DFT (LDA) run on monoclinic silver indium tin antimonide Ag3In3SnSb (space group Pm, monoclinic), +2.4% biaxial strain in the (010) plane (remark: doubtful) finished: density of states within about 0.2 eV of the Fermi level = 0.350 states/eV per atom, energy relative to the unstrained cell = 3.825 meV/atom
GFN1-xTB (tight binding) run on zinc-blende GaAs (space group F-43m), -0.75% biaxial strain in the (110) plane (remark: without LO-TO splitting) finished: highest zone-center phonon = 220 cm-1 [experiment: unstrained GaAs (F-43m): highest zone-centre phonon = 267.5 cm⁻¹ (zone-centre TO phonon)]
BLYP run on zinc-blende ZnS finished: shear modulus (Hill average) = 32.97 GPa, Young's modulus (Hill average) = 83.82 GPa, elastic constant C11 = 88.93 GPa, elastic constant C12 = 47.16 GPa, elastic constant C44 = 44.76 GPa [experiment: shear modulus = 31.5 GPa (sphalerite, 298 K, isotropic average), Young's modulus = 74 GPa (polycrystal, CVD, treated at high temperature and pressure), C11 = 104 GPa (cubic, single crystal), C12 = 62.7 GPa (zinc blende), C44 = 46.1 GPa (at room temperature, on a single crystal)]
SCAN run on trigonal strontium aluminum silicide SrAl2Si2 (space group P-3m1, trigonal) finished: volume = 22.5 Å³/atom